Task: estimate the GGA-PBEsol result for Rb3ClBr2 (P-3m1) (on the lattice of Cs3ClBr2).
Answer: bulk modulus 6 GPa

Task: estimate the GGA-PBEsol result for cesium sodium scandium chloride double perovskite (-1% biaxial strain in the (001) plane) (remark: doubtful: the result may have an error that comes from the set-up or the analysis).
Answer: electron band mass 2.62 m_0

Task: estimate the r2SCAN meta-GGA result for FeCo3Ni3 (P63/m) (remark: without LO-TO splitting).
Answer: maximum zone-center phonon frequency (no LO-TO splitting) 296 cm-1

Q: What does rev-vdW-DF2 give for U2Cr3Si (P63/mmc)?
A: The average DOS within approximately ±0.4 eV of the Fermi level is 1.532 states/eV per atom.

Q: What does r2SCAN meta-GGA give for NiCuAsO (P4/nmm) (remark: doubtful)?
A: The ΔH_f is -0.37 eV per atom.

Task: estimate the GGA-PBEsol result for MgInSnAs (P4mm).
Answer: lowest zone-center optical phonon frequency (negative if imaginary) 38.69 cm-1

Task: estimate the DSH result for Zr2N2O (I4/mmm) (+1% biaxial strain in the (100) plane).
Answer: calculated lowest direct bandgap 3.668 eV

Task: estimate the HSE06 hybrid DFT result for Sn2Pb3Si3 (Amm2) (+0.75% biaxial strain in the (001) plane).
Answer: calculated band gap 0.00 eV

Q: What does GGA-PBEsol give for Sn2Ge3Se2Te3 (Imm2)?
A: The mean atomic volume is 26.5 Å³/atom.

Q: What does MS1 give for CoFe3N4 (Fmm2)?
A: The average DOS within approximately ±0.4 eV of the Fermi level is 0.394 states/eV per atom.

Q: What does rev-vdW-DF2 give for SrGe2I6 (C2/m) (+2% biaxial strain in the (001) plane) (remark: doubtful: two programs disagree under rev-vdW-DF2)?
A: The hole effective mass (harmonic mean over directions) is 0.891 m_0.

Task: estimate the r²SCAN+SOC result for Mg2RhAl3 (R-3m) (at 20 GPa).
Answer: mean atomic volume 14.4 Å³/atom

Q: What does HSEsol give for AgAu7CuSn2 (Cm) (-0.75% uniaxial strain along [100])?
A: The average DOS within approximately ±0.4 eV of the Fermi level is 0.270 states/eV per atom.

Task: estimate the PET-OMat-S (machine-learned potential) result for Ag9Cu (C2/m) (at 16 GPa).
Answer: mean atomic volume 15.3 Å³/atom

Q: What does HSE06 hybrid DFT give for YSc2P3 (I4/mmm) (remark: doubtful: it includes the strain energy of another functional's geometry)?
A: The ΔH_f is -1.70 eV per atom.

Task: estimate the HSEsol result for diniobium carbide (P-3m1) (+3.6% shear strain between [1-100] and [11-20]).
Answer: calculated band gap 0.00 eV
In the lab, unstrained NbC0.5 (alloy, orthorhombic) shows a band gap of 0 eV (a metal, no gap).

Task: estimate the r2SCAN meta-GGA result for FeGeAl (I4mm).
Answer: net spin moment 0.33 Bohr magnetons per atom

Task: estimate the GGA-PBEsol result for Fe7Re6 (R-3m).
Answer: mean atomic volume 12.0 Å³/atom

Task: estimate the PBEsol+D3(BJ) result for CdZn4S2Se3 (I-4m2) (remark: without LO-TO splitting).
Answer: maximum zone-center phonon frequency (no LO-TO splitting) 321 cm-1

Task: estimate the TASK result for V2Cu3Ni3 (Pmmm) (+3.6% uniaxial strain along [010], other dimensions held).
Answer: net spin moment 0.66 Bohr magnetons per atom

Q: What does GGA-PBEsol give for AgBSe2 (C2/c)?
A: The lowest zone-center optical phonon frequency (negative if imaginary) is -25.74 cm-1.

Task: estimate the r2SCAN meta-GGA result for Zr4As3O (Cmmm).
Answer: ΔH_f -1.43 eV per atom

Q: What does optB88-vdW give for L10 CoPt (P4/mmm)?
A: The average DOS within approximately ±0.2 eV of the Fermi level is 1.146 states/eV per atom, the mean carrier speed at the Fermi energy is 3.674 10⁵ m/s, the spin polarisation of the electronic states near the Fermi level is -64.75 % and the maximum atom-resolved spin moment is 1.814 μ_B.
Measurements on it find an ordered moment of 1.7 μB (for Co, on a powder).

Task: estimate the MACE-MPA-0 (machine-learned potential) result for Cr4Al11 (P-1) (+2.4% uniaxial strain along [100]).
Answer: energy difference ΔE with respect to the unstrained lattice 4.547 meV/atom and uniaxial normal stress (compression negative) 4.072 GPa

Q: What does BEEF-vdW give for C8H2Cl4O4 (C2/m) (at 6 GPa)?
A: The hole effective mass (harmonic mean over directions) is 3.354 m_0.

Task: estimate the r2SCAN meta-GGA result for NiAs-type AlAs (P63/mmc) (+2% uniaxial strain along [0001], other dimensions held).
Answer: calculated band gap 0.00 eV
Experimentally, unstrained AlAs (F-43m) has a band gap of 2.16 eV (298 K).

Task: estimate the rMS-RPBEl result for tetragonal SrCuO2 (-1.5% uniaxial strain along [001]).
Answer: average DOS within approximately ±0.2 eV of the Fermi level 0.180 states/eV per atom, mean carrier speed at the Fermi energy 6.800 10⁵ m/s, energy difference ΔE with respect to the unstrained lattice 1.798 meV/atom and uniaxial normal stress (compression negative) -2.557 GPa

Q: What does PBEsol+DMFT give for CoNi5 (P4/mmm) (+1% biaxial strain in the (001) plane)?
A: The maximum PM-phase persistent d-shell moment is 1.137 μ_B, the largest instantaneous d-electron local moment is 1.714 μ_B and the mass enhancement m*/m is 2.376.

Q: What does DFT-LDA give for Mg4GaSn5 (P4/mmm) (remark: doubtful: it includes the strain energy of another functional's geometry)?
A: The ΔH_f is -0.11 eV per atom.

Task: estimate the r2SCAN meta-GGA result for CoPtPd2Si5 (P3m1).
Answer: ΔH_f -0.27 eV per atom

Q: What does GGA-PBEsol give for Au6Mn5 (Immm) (at 4 GPa)?
A: The longest Au–neighbour distance in the first coordination sphere is 2.842 Å and the volume strain ε_V is -2.836 %.

Q: What does r2SCAN meta-GGA give for La2Ni2SnSiAs2 (P4mm) (+1% biaxial strain in the (001) plane, other dimensions held)?
A: The average distance from each atom to its closest neighbor is 2.587 Å, the shortest bond length from Sn to its first coordination sphere is 2.514 Å and the longest Sn–neighbour distance in the first coordination sphere is 2.643 Å.